Task: estimate the HSE06@PBE result for the point defect V_Te[0] in CdTe (#156) (36 atoms/cell).
Answer: calculated largest spacing between adjacent energy levels near the Fermi level 1.771 eV and calculated highest occupied to lowest unoccupied eigenvalue gap 1.771 eV
Measurements on undoped CdTe (F-43m) find a band gap of 1.44 eV.

Task: estimate the rSCAN result for a neutral Nb vacancy in ferroelectric LiNbO3 (R3c) (40-atom cell, from the pure elements) (remark: doubtful: it includes the strain energy of another functional's geometry).
Answer: defect formation enthalpy ΔHf 18.0 eV

Q: What does DFT (PBE) give for the (11-20) surface of PdNi (P-6m2) (8.1 Å film)?
A: The net magnetic moment μ is 0.6 Bohr magnetons per atom.

Task: estimate the SevenNet-l3i5 (machine-learned potential) result for ordered In0.25Al0.75P (#8).
Answer: V/N 22 Å³ per atom

Task: estimate the vdW-DF result for an atomically thin sheet of 3R-WS2 (#160) (4-layer-thick film).
Answer: calculated min. direct gap 1.575 eV
Measurements on bulk WS2 (3R, R3m) find a smallest direct gap of 2.06 eV (77 K, A exciton transition energy, exciton binding not added).

Q: What does SCAN give for NbSeSBr2 (Cm)?
A: The hole eff. mass (directional harmonic avg.) is 1.636 mₑ.

Task: estimate the DFT (PBEsol) result for the (100) surface of In2O3 (Pbcn) (4.0 Å film).
Answer: specific surface energy 1.2 J m-2

Task: estimate the r2SCAN meta-GGA result for the point defect Y_Ba in tetragonal BaO2 (#139) (1 out of 8).
Answer: calculated largest spacing between adjacent energy levels near the Fermi level 1.759 eV and calculated highest occupied to lowest unoccupied eigenvalue gap 1.759 eV

Q: What does PBEsol+D3 give for the (10-10) surface of wurtzite HgTe (P63mc) (12.0 Å film)?
A: The calculated min. direct gap is 0.908 eV.
In experiments on bulk HgTe (zincblende, F-43m), the band gap is 0.0 eV (298 K, zero-gap, direct).

Task: estimate the rev-vdW-DF2 result for the point defect Sc_Ti (11-fold site) in ω-Ti (11.1% Sc doping).
Answer: density of states within about 0.4 eV of the Fermi energy 1.202 states/eV per atom

Task: estimate the r2SCAN meta-GGA result for ordered Ga0.5Al0.5P0.75As0.25 (010) (#8) (7.9-Å-thick slab).
Answer: specific surface energy 0.9 J m-2

Q: What does DFT-LDA give for a sheet of WMo2S6 (Cm) (1 layer)?
A: The IP is 6.1 eV.

Q: What does r2SCAN meta-GGA give for GaScMgO4 (#160)?
A: The V/N is 11 Å³ per atom.

Task: estimate the SCAN result for the point defect Pb_In (site 1 of 2) in In3YN4 (#47) (16.7% Pb doping) (remark: doubtful: the average over energy may be far from the value at the Fermi level itself, and can even change the other way).
Answer: density of states within about 0.4 eV of the Fermi energy 0.177 states/eV per atom

Q: What does DFT (PBEsol) give for double perovskite MoNiSr2O6 (#87)?
A: The largest local magnetic moment (spin contribution) is 1.543 Bohr magnetons.
Experiment gives it an ordered moment of 1.92 μB (for Ni, 2 K, neutron powder diffraction).

Q: What does DFT (PBEsol) give for the point defect V_In[0] (site 2 of 2) in AlIn2ScO6 (#146) (40-atom supercell, elemental reference states)?
A: The defect formation enthalpy ΔHf is 8.2 eV.